According to optB86b-vdW+SOC, WNi$_4$CoFe$_2$ [P4/mmm, No. 123] (superlattice period 1 + 1) has a calculated E$_g$ of 0.0 eV. According to DFT (PBEsol), FeLaC$_2$ [Cc, No. 9] has a net magnetization of 0.2 μB/atom. According to PET-OMAD-S+D3(BJ) (machine-learned potential), Li4SiGeTe6 [Pmm2] (2 + 2 superlattice) has a heat of formation of -0.4 eV atom⁻¹. At the DFT (PBEsol) level, Cu$_2$Ir$_2$RuAgNb$_2$ [Pmmm, No. 47] (superlattice period 2 + 2) shows an atomic volume of 14 Å3/atom. According to DFT (PBEsol), B2 FeCo has an atomic volume of 11 Å3/atom. Experiment gives it a volume of 11.66 Å³/atom (diffraction). At the DFT (PBEsol) level, WMoBa$_2$O$_8$ [I$\bar{4}$, No. 82] (superlattice period 1 + 1) shows a heat of formation of -2.6 eV atom⁻¹. At the DFT-LDA level, TlCaSeBr [R3m, No. 160] shows a hole effective mass (harmonic mean over directions) of 0.496 m_e. According to HSE12, Mo4C3 [R-3m] has a density of electronic states g(E) within roughly 0.4 eV on either side of the Fermi level of 0.343 states/eV per atom. According to DFT (PBEsol), Mg2CrMoN4 [P-3m1] (2 + 2 superlattice) has an atomic volume of 9 Å3/atom. At the r2SCAN meta-GGA level, AgHf [P4/nmm, No. 129] shows a heat of formation of -0.1 eV atom⁻¹. At the rMS-RPBEl level, GaHf$_4$Ge [P4/nbm, No. 125] (superlattice period 1 + 1) shows a density of electronic states g(E) within roughly 0.4 eV on either side of the Fermi level of 0.726 states/eV per atom. According to HSE06 hybrid DFT, a nanosheet of PbAt$_2$ has a CBM depth below vacuum of 3.7 eV.